Calculated properties

Hg6S2Se3Te in P3m1 (-1% biaxial strain in the (0001) plane) was studied in hybrid DFT (HSE06), where its calculated energy band gap equals 0.00 eV. Within rev-vdW-DF2, 6H-SiC in P63mc is found to have a GH of 187.4 GPa, a polycrystalline Young's modulus (Hill) of 435.8 GPa, an E − E(P-6m2) of -530.8 meV atom⁻¹, a Poisson's ratio (Voigt–Reuss–Hill average) of 0.162 and a Vickers hardness (empirical model) of 28.30 GPa. Experiment gives SiC (P63mc) a shear modulus of 183 GPa (α (mainly 6H), ceramic, pressureless sintered with B, residual graphite, density 3.163 g/cm3, ultrasonic wave speeds), a Young's modulus of 410 GPa (α (mainly 6H), ceramic, 99.3% dense, sintered with 3700 ppm B, minor graphite), a Poisson's ratio of 0.17 (6H) and a microindentation hardness of 25 GPa (6H, 300 K). Hf2TiSe6 in P-3m1 (+1.6% biaxial strain in the (11-20) plane) was studied in PBE+D3(BJ), where its mean atomic volume equals 23.6 Å³/atom. Within DFT (PBE), strontium iridium nickel oxide (Sr2IrNiO6) in I4/m is found to have a largest atomic spin magnetic moment of 1.699 Bohr magnetons. CdZn2SnSe2Te2 in Cmm2 was studied in DFT (PBE), where its hole effective mass (harmonic mean over directions) equals 0.635 mₑ. Within DFT (r2SCAN), SrGeO3 in R32 is found to have a mean atomic volume of 12.7 Å³/atom. As measured, SrGeO3 (C2/c) has a volume of 15.91 Å³/atom (293 K, diffraction). Within DFT (PBEsol), Ba3HfTi2O9 in Amm2 (-2.4% uniaxial strain along [001]) is found to have a strain energy of 5.395 meV atom⁻¹ and a σ_uniaxial (tensile > 0) of -5.246 GPa. LiNi4Au2Cd intermetallic in Pmmm was studied in DFT-LDA, where its ΔHf equals 0.08 eV per atom. niobium arsenide (NbAs2) in I4/mmm (on the lattice of WAs2) was studied in rev-vdW-DF2, where its N(E) within ~0.2 eV of EF equals 0.816 states/eV per atom and its mean Fermi speed equals 4.220 10⁵ m/s. Within rSCAN, tantalum titanium tungsten nitride (Ta3Ti2WN6) in P3 (+2.4% biaxial strain in the (0001) plane, other dimensions held) is found to have a calculated energy band gap of 0.00 eV. TiReS2Se2 in P-6m2 was studied in DFT (PBEsol), where its N(E) within ~0.2 eV of EF equals 0.546 states/eV per atom. Within PET-OMat-S (machine-learned potential), MnNi2Sb in P4/mmm (P4/mmm order with 67% unlike pairs) is found to have a total energy with respect to the Fm-3m-ordered phase of 32.41 meV atom⁻¹. Within rSCAN, calcium manganese arsenide (CaMn2As2) in P-3m1 (-1% biaxial strain in the (0001) plane) is found to have a net spin moment of 0.00 μ_B/atom. Within PET-OMAD-S (machine-learned potential), Ti in P6/mmm (remark: without LO-TO splitting) is found to have a highest phonon wavenumber at q = 0 (without LO–TO splitting) of 205 1/cm. Ge4SSe2Te in Pm (+2% biaxial strain in the (001) plane, other dimensions held) was studied in LDA+SOC, where its electron effective mass m* equals 0.22 mₑ. AlBAs2 in C2/m was studied in LAK, where its N(E) within ~0.2 eV of EF equals 0.033 states/eV per atom. Within DFT (PBEsol), cerium titanium tin antimonide (CeTi2Sn2Sb) in P4mm (on the lattice of CeTi2Ge2Sb) is found to have a N(E) within ~0.2 eV of EF of 1.756 states/eV per atom, a spin polarization P close to the Fermi level of 36.67 % and a largest atomic spin magnetic moment of 0.522 Bohr magnetons. 1T-CrSe2 was studied in r2SCAN+rVV10, where its N(E) within ~0.2 eV of EF equals 0.486 states/eV per atom, its mean Fermi speed equals 4.726 10⁵ m/s, its spin polarization P close to the Fermi level equals 52.19 % and its largest atomic spin magnetic moment equals 2.861 Bohr magnetons. Within PBE0@PBE, sodium tin oxide (Na4SnO3) in Cc is found to have a calculated energy band gap of 3.40 eV. indium telluride (InTe) in I4/mcm (+1% biaxial strain in the (001) plane) was studied in DFT-LDA, where its min. optical phonon freq. at Γ (imag. as negative) equals -36.78 1/cm. Within DFT (PBEsol), NbP in I41md is found to have a min. optical phonon freq. at Γ (imag. as negative) of 180.2 1/cm. Within DFT (PBE), 4H-ZnS (started as P63mc) is found to have a calculated minimum direct band gap of 2.243 eV. Measurements on ZnS (P63mc) find a band gap of 3.85 eV (4H). chromium chloride (CrCl6) in Im-3m (on the lattice of MoCl6) was studied in r2SCAN+rVV10, where its largest atomic spin magnetic moment equals 1.481 Bohr magnetons. calcium copper oxide (CaCuO2) in Cmcm (on the lattice of SrCuO2) was studied in DFT (PBEsol), where its average nearest-neighbor distance equals 2.033 Å and its average Ca-site bond length (7 nearest neighbors) equals 2.580 Å.